We ran hybrid DFT (HSE06) on a neutral vanadium self-interstitial in Ag3VS3Se in R3m (32 atoms per supercell) (remark: doubtful) and found that its calculated max. energy gap near E_F is 0.938 eV.
When P at the S position (site 2 of 2) in Ge3STe2 in P1 (1 in every 8 substituted) is calculated with hybrid DFT (HSE06), the calculated max. energy gap near E_F is 0.514 eV and the calculated HOMO-LUMO gap is 0.000 eV.
We ran hybrid DFT (HSE06) on Ba2CaS3 in P-3m1 and found that its calculated max. energy gap near E_F is 3.080 eV and its calculated HOMO-LUMO gap is 3.080 eV.
When a neutral Si monovacancy (site 3 of 5) in GeSi5 in P63mc (48 atoms per supercell) is calculated with hybrid DFT (HSE06) (remark: doubtful: the cell, or its vacuum, may be too small for this result), the calculated max. energy gap near E_F is 0.791 eV and the calculated HOMO-LUMO gap is 0.791 eV.
When cubic elpasolite Cs2KInCl6 is calculated with hybrid DFT (HSE06), the calculated max. energy gap near E_F is 5.051 eV and the calculated HOMO-LUMO gap is 5.051 eV.
We ran hybrid DFT (HSE06) on Ge at the Bi position in ScPb2BiO6 in P21/c (1 in every 4 substituted) and found that its calculated max. energy gap near E_F is 2.081 eV and its calculated HOMO-LUMO gap is 0.000 eV.
When Bi at the Te position in chalcopyrite CuInTe2 (Bi doping level: 5%) is calculated with DFT (r2SCAN), the calculated max. energy gap near E_F is 0.290 eV and the calculated HOMO-LUMO gap is 0.000 eV. In experiments on undoped CuInTe2 (I-42d), the band gap is 1.06 eV.
We ran HSE06+D3(BJ) on N at the O position (site 8 of 8) in MgSn3Zn4O8 in Pm (1 in every 16 substituted) (remark: doubtful: the cell isn't fully relaxed) and found that its calculated max. energy gap near E_F is 1.285 eV, its calculated HOMO-LUMO gap is 1.285 eV, its net μ_spin per cell is 1 μ_B and its largest on-site spin moment is 0.121 μ_B.
When In at the Mg position (site 2 of 2) in Mg3ZnO4 in C2/c (1 in every 12 substituted) is calculated with DFT (r2SCAN), the calculated max. energy gap near E_F is 3.141 eV and the calculated HOMO-LUMO gap is 0.000 eV.
We ran N12-SX on a neutral Mg-on-Hf antisite in Mg2HfO4 in I41/amd (28-atom cell) and found that its calculated max. energy gap near E_F is 4.465 eV, its calculated HOMO-LUMO gap is 1.036 eV, its net μ_spin per cell is 2 μ_B and its largest on-site spin moment is 0.402 μ_B.
We ran hybrid DFT (HSE06) on Pb at the Ga position in GaAl2B2As5 in R3m (1 in every 4 substituted) and found that its calculated max. energy gap near E_F is 0.457 eV and its calculated HOMO-LUMO gap is 0.000 eV.
When a neutral Al monovacancy (site 1 of 3) in In2Ga3Al3P8 in Pm (32 atoms per supercell) is calculated with hybrid DFT (HSE06), the calculated max. energy gap near E_F is 1.641 eV and the calculated HOMO-LUMO gap is 0.000 eV.